Calculated properties

When δ-titanium hydride (space group #225) is calculated with PBEsol, the V/N is 7.0 Å3/atom. In the lab, TiH2 (Fm-3m) shows a volume of 7.25 Å³/atom (diffraction).
We ran AM05 on barium lanthanum niobium oxide (Ba2LaNbO6) (space group #12) (-2.4% biaxial strain in the (010) plane, other dimensions held) and found that its conduction-band effective mass is 0.73 m0.
When intermetallic HgPbBi2 (space group #156) is calculated with LDA (VWN), the electronic DOS in a window of about ±0.2 eV centered on the Fermi energy is 0.341 states/eV per atom.
When fcc Ir (space group Fm-3m) is calculated with LDA, the V/N is 13.8 Å3/atom. Experiment gives it a volume of 14.15 Å³/atom (diffraction).
When In3GaSbAs3 (space group Pm) is calculated with PBE, the frequency of the lowest Γ-point optical mode (negative values denote imaginary frequencies) is 28.68 cm^-1.
When nickel tantalum silicide (Ni2TaSi) (space group #99) is calculated with PET-OMat-S (machine-learned potential), the polycrystalline shear modulus in the Voigt-Reuss-Hill approximation is 36.63 GPa, the Young's modulus (Voigt–Reuss–Hill average) is 103.3 GPa, the νH is 0.410, the longitudinal wave velocity of the polycrystalline aggregate is 4.774 km/s, the aggregate shear-wave velocity VS is 1.863 km/s and the θD from elastic constants is 268.5 K.
When Ag3Bi2PS6 (space group #164) is calculated with PBEsol (remark: doubtful), the electronic DOS in a window of about ±0.4 eV centered on the Fermi energy is 0.098 states/eV per atom.
When intermetallic WAl3 (space group #139) is calculated with MS2, the calculated VBM–CBM gap is 0.00 eV.